DFT results

Formula & Symmetry & Case & observed & Theory & Remark & Net magnetic moment [μB/atom] \\
\hline
CuZn2As2O8 & P-1 & +2.25% biaxial strain in the (010) plane & - & r²SCAN & - & 0.08 \\
ErNiSb & F4̄3m, no. 216 & - & - & GGA-PBE & - & 0.94 \\
Mn₂Ir₅CuSi₂ & Pbam, no. 55 & - & - & GGA-PBE & - & 0.00 \\
CoNi₄Cu₅ & P6̄m2, no. 187 & under biaxial strain of +1.5% in the (0001) plane & - & AM05 & - & 0.18 \\
CoAu₂InBi & P3m1, no. 156 & in the unit cell of CoAu₂InSb & - & WC & - & 0.33 \\
MnCoPdNi & Pmmm, no. 47 & - & - & GGA-PBE & - & 1.54 \\
MnRu₃ & R3̄m, no. 166 & in the unit cell of MnFe₃ & - & r²SCAN & - & 1.00 \\
layered LiNiO2 & R-3m & +1.6% biaxial strain in the (0001) plane & - & GGA-PBEsol & - & 0.25 \\
La₂Mn₁₃Fe₄B₂ & C2/m, no. 12 & - & - & GGA-PBE & - & 0.28 \\
Fe₃CoNi₈ & P2/m, no. 10 & - & - & rVV10 & - & 1.25 \\
RbYCr₂O₆ & P4/mmm, no. 123 & -1.2% strain applied along the [100] axis & - & GGA-PBE & - & 0.40 \\
matlockite-type neodymium oxychloride & - & ε = +1.5% along [100], all other strain components zero & - & GGA-PBEsol & - & 1.00 \\
antiperovskite Fe3RhN & Pm-3m & +1% biaxial strain in the (001) plane & unstrained Fe3RhN (Pm-3m): saturation moment per atom 1.66 μB (powder, saturation magnetisation) & r²SCAN & - & 1.93 \\
FeF2 & P42/mnm & -1% uniaxial strain along [110] & FeF2 (amorphous): saturation moment per atom 1.3 μB (film, approximate; saturated at high field, below 21 K, magnetization) & GGA-PBEsol & not the ground state & 1.33 \\
NiAs-type chromium antimonide & - & ferromagnetically ordered & - & GGA-PBE & - & 1.37 \\
Ni₄SiGeO₈ & F4̄3m, no. 216 & under biaxial strain of -3% in the (001) plane & - & LDA & - & 0.57 \\
WReSe₃Te & P3m1, no. 156 & - & - & LDA & - & 0.00 \\
MnRuO₃ & R3c, no. 161 & - & - & PW91 & - & 0.60 \\
Cs3Ni2ZnF9 & P63/mmc & - & - & PBE+U & - & 0.27 \\
TiVO₄ & P4̄2₁m, no. 113 & under biaxial strain of +1% in the (001) plane & - & GGA-PBEsol & - & 0.17 \\
CrMnO4 & Cmmm & at 5 GPa & Mn0.5Cr0.5O2 (alloy, orthorhombically distorted rutile, CaCl2 type, Pnnm) at ambient pressure: saturation moment per atom 0.107 μB & LDA & - & 0.14 \\
cubic lanthanum cobaltite & - & external pressure of 5 GPa & LaCoO3 (phase not stated): saturation moment per atom 0.14 μB (epitaxial film under tensile strain) & LDA & doubtful: the result may owe much to the strain of another method's geometry & 0.30 \\
Co3Ir & P-6m2 & - & - & GGA-PBEsol & - & 1.27 \\
Fe₂PtNi & Pmmm, no. 47 & under biaxial strain of +3% in the (010) plane & - & GGA-PBEsol & - & 1.65 \\